{"compound": "AgAlTeSe", "space_group": "I212121, #24", "method": "GGA-PBEsol", "me* [m₀]": 0.10}
{"compound": "TaFeGe", "space_group": "P63mc, #186", "system": "Mo incorporated on the Ta sublattice, site fraction 1/12", "method": "GGA-PBEsol", "ΔE_sub [eV]": 0.6}
{"compound": "Ni7Al", "space_group": "Fm-3m", "system": "neutral B interstitial, 32-atom cell", "method": "PBEsol+DMFT", "maximum PM-phase persistent d-shell moment [μB]": 0.237, "largest instantaneous d-shell moment m_inst [μB]": 1.055}
{"compound": "NbW3Co3NiGe4", "space_group": "Pm, #6", "method": "HSE", "calculated band gap [eV]": 0.0}
{"compound": "rock-salt ZnO", "method": "GGA-PBEsol", "calculated minimum vertical band gap [eV]": 2.216, "measured": "ZnO (wurtzite, P63mc): band gap 3.4 eV (300 K)"}
{"compound": "Fe4Co3PtNi2", "space_group": "Amm2", "method": "GGA-PBEsol", "lowest zone-center optical phonon frequency (negative if imaginary) [cm⁻¹]": 104.0}
{"compound": "fischesserite (Ag3AuSe2)", "system": "Sb incorporated on the Se sublattice, site fraction 1/8", "method": "LAK", "calculated width of the largest electronic gap close to EF [eV]": 0.367, "calculated highest occupied to lowest unoccupied eigenvalue gap [eV]": 0.000, "measured": "undoped Ag3AuSe2 (I4132): band gap 0.9 eV (powder, diffuse reflectance)"}
{"compound": "Ti6SnSb2", "system": "(10-10) film, slab thickness of about 12 Å, indexed in the ordered cell, Ti atoms nearest the surface replaced with Hf", "method": "GGA-PBEsol", "remark": "doubtful: the cells may be in different spin or electronic states, so their differences needn't come from the stated change", "near-Fermi-level density of states (DOS, window half-width ≈ 0.2 eV) [states/eV per atom]": 0.924}
{"compound": "TiMo5IrAg", "space_group": "Pmm2, #25", "system": "Pb incorporated on the Ag sublattice, site fraction 1/4", "method": "HSEsol", "near-Fermi-level density of states (DOS, window half-width ≈ 0.4 eV) [states/eV per atom]": 0.705}
{"compound": "TaW3S2Se6", "space_group": "P-6m2, #187", "system": "neutral antisite Se on the S sublattice, 48 atoms/cell", "method": "LDA", "near-Fermi-level density of states (DOS, window half-width ≈ 0.4 eV) [states/eV per atom]": 0.192}
{"compound": "NiIn4Ag", "space_group": "P4/mmm", "method": "optPBE-vdW", "calculated band gap [eV]": 0.0}
{"compound": "TiAgIn", "space_group": "P63/mmc, #194", "system": "(11-20)-oriented surface, film thickness 7.0 Å", "method": "HSE", "remark": "doubtful: it includes the strain energy of another functional's geometry", "surface energy per unit area [J m⁻²]": 1.2}
{"compound": "Ti2VC3", "space_group": "I4/mmm, #139", "system": "N incorporated on the C sublattice (next to 5 Ti and 1 V), 6.67% N doping", "method": "r²SCAN", "near-Fermi-level density of states (DOS, window half-width ≈ 0.4 eV) [states/eV per atom]": 0.366}
{"compound": "CoPtSe4", "space_group": "P2/m, #10", "system": "sheet, number of layers: 1", "method": "rVV10", "cleavage energy Ecl [J m⁻²]": 0.8}
{"compound": "LaZrGe", "space_group": "I4/mmm, #139", "system": "neutral La vacancy, 30-site supercell, all Δμ = 0 relative to the elemental phases", "method": "MS0", "remark": "doubtful: it includes the strain energy of another functional's geometry", "energy of formation [eV]": 2.7}
{"compound": "SrMg2I6", "system": "sheet", "method": "r²SCAN-L", "calculated width of the largest electronic gap close to EF [eV]": 4.025, "calculated highest occupied to lowest unoccupied eigenvalue gap [eV]": 4.025}
{"compound": "RbK3Na2As2", "space_group": "P3m1, #156", "system": "neutral interstitial H, 32-site supercell, all Δμ = 0 relative to the elemental phases", "method": "PET-OMat-S (machine-learned potential)", "energy of formation [eV]": 0.2}
{"compound": "Li4Cd4TiAg", "space_group": "P4/m, #83", "method": "r²SCAN", "remark": "doubtful: the cell and its end members may not have kept one structure", "mixing enthalpy with respect to P4/m Li2Cd2Ag and P4/m Li2Cd2Ti [meV/atom]": 72.92}
{"compound": "TaSnS4", "space_group": "C2/m", "system": "sheet, 2 layers", "method": "HSE06+D3(BJ)", "near-Fermi-level density of states (DOS, window half-width ≈ 0.2 eV) [states/eV per atom]": 0.326}
{"compound": "Hf4C3N", "system": "(110) film, film thickness ~11 Å, {100}-oriented with respect to the parent cubic axes, O in place of the outermost C", "method": "r²SCAN", "near-Fermi-level density of states (DOS, window half-width ≈ 0.2 eV) [states/eV per atom]": 0.391}
{"compound": "Sc4ZnC2Bi", "space_group": "P-6m2, #187", "system": "(11-20)-oriented surface, film thickness 8.4 Å", "method": "GGA-PBEsol", "near-Fermi-level density of states (DOS, window half-width ≈ 0.2 eV) [states/eV per atom]": 0.640}
{"compound": "Ag3Te", "space_group": "P63/mmc, #194", "system": "(10-11)-oriented surface, film thickness 10.6 Å", "method": "GGA-PBEsol", "near-Fermi-level density of states (DOS, window half-width ≈ 0.2 eV) [states/eV per atom]": 0.188}
{"compound": "TiW2", "space_group": "Fd-3m, #227", "system": "vanadium incorporated on the Ti sublattice, site fraction 1/8", "method": "LDA", "near-Fermi-level density of states (DOS, window half-width ≈ 0.4 eV) [states/eV per atom]": 0.587}
{"compound": "AuSnBi2", "space_group": "P4/nmm, #129", "system": "Mn incorporated on the Bi sublattice (5-fold site), site fraction 1/16", "method": "r²SCAN", "near-Fermi-level density of states (DOS, window half-width ≈ 0.4 eV) [states/eV per atom]": 0.511, "spin polarization near the Fermi level [%]": -2.08, "net spin magnetic moment per cell [μB]": 3.771, "max. atomic spin moment ms [μB]": 4.312}
{"compound": "CaYSeS", "space_group": "R3m", "method": "LDA", "near-Fermi-level density of states (DOS, window half-width ≈ 0.4 eV) [states/eV per atom]": 0.348}
{"compound": "BaSr2Ca4", "space_group": "P3m1, #156", "method": "HSE", "near-Fermi-level density of states (DOS, window half-width ≈ 0.2 eV) [states/eV per atom]": 0.968}
{"compound": "TiNb4C4", "space_group": "I4/m, #87", "system": "(001)-oriented surface, film thickness 4.4 Å", "method": "LDA", "remark": "doubtful: it includes the strain energy of another functional's geometry", "surface energy per unit area [J m⁻²]": 2.3}
{"compound": "RuCo2Ni", "space_group": "P4/mmm, #123", "system": "neutral Ru vacancy, 32 atoms/cell", "method": "r²SCAN", "near-Fermi-level density of states (DOS, window half-width ≈ 0.4 eV) [states/eV per atom]": 0.868, "spin polarization near the Fermi level [%]": -37.00, "net spin magnetic moment per cell [μB]": 47.19, "max. atomic spin moment ms [μB]": 2.079}
{"compound": "AgCu2SnSe4", "space_group": "I-42m", "system": "Bi substituting for Sn, 1 in 4", "method": "r²SCAN", "near-Fermi-level density of states (DOS, window half-width ≈ 0.4 eV) [states/eV per atom]": 0.511}
{"compound": "Ti3AuAl2", "space_group": "Cmmm", "system": "(010) surface, 11.7 Å film", "method": "MS-PBEl", "calculated band gap [eV]": 0.0}
{"compound": "Pd12Ag3Ge", "space_group": "P4/mmm, #123", "method": "TM", "near-Fermi-level density of states (DOS, window half-width ≈ 0.4 eV) [states/eV per atom]": 0.909}
{"compound": "Sc2Ru3Ni", "space_group": "R-3m", "system": "Zr substituting for Sc, 1 in 8", "method": "HSE12s", "near-Fermi-level density of states (DOS, window half-width ≈ 0.4 eV) [states/eV per atom]": 0.458}